Simulation summary

compound & space group & system & method & remark & result & observed \\
\hline
cubic perovskite CsPbBr3 & - & -3% uniaxial strain parallel to [001] & DFT-r2SCAN & - & hole mass (harmonic mean over directions) 0.161 m_e; energy relative to the unstrained cell 6.541 meV/atom; uniaxial stress, positive in tension -1.710 GPa & unstrained CsPbBr3 (Pnma): hole mass = 0.26 m_e (angle-resolved photoelectron spectroscopy) \\
SrRuTeO6 & P312 & - & PBEsol+SOC & - & net magnetic moment 0.2 μB/atom & - \\
Fe5Ni6Ga & C2/m & - & r²SCAN+rVV10 & - & density of states within about 0.4 eV of the Fermi level 0.589 states/eV per atom; spin polarisation near the Fermi level -49.76 %; largest spin moment on one atom 3.051 μB & - \\
Zr5VC6 & C2/m & - & DFT-r2SCAN & - & lattice constant a 5.668 Å; lattice constant b 9.819 Å; lattice constant c 5.668 Å; density 6.468 g/cm³; mean distance to the nearest neighbour 2.269 Å; β of the conventional cell 109.5 ° & - \\
Al3Mo2Cu & P4/mmm & +2% biaxial strain in the (001) plane & DFT-r2SCAN & - & volume 15 Å³/atom & - \\
SrBaNb2O6 & P4/mmm & - & DFT-PBEsol & - & volume 13 Å³/atom & - \\
NiFeSb2O8 & Cmmm & - & r²SCAN-L & - & net magnetic moment 0.3 μB/atom & - \\
Ir8Si & I4/mmm & - & MACE-MPA-0 (machine-learned potential) & - & volume 14 Å³/atom & - \\
LuGa2Al2 & I4/mmm & +2% biaxial strain in the (001) plane & r²SCAN-L & - & density of states within about 0.2 eV of the Fermi level 0.458 states/eV per atom; mean in-plane stress, positive in tension 2.281 GPa & - \\
Y3ScAl4O12 & Pm & - & DFT-HSE06 & - & bulk modulus 215 GPa & - \\
In3IrO6 & R-3 & - & LAK & doubtful: it includes the strain energy of another functional's geometry & formation energy -1.7 eV/atom & - \\
CaCoAuSi2 & I-4m2 & - & DFT-HSE06 & without LO-TO splitting & highest zone-center phonon frequency 407 cm-1 & - \\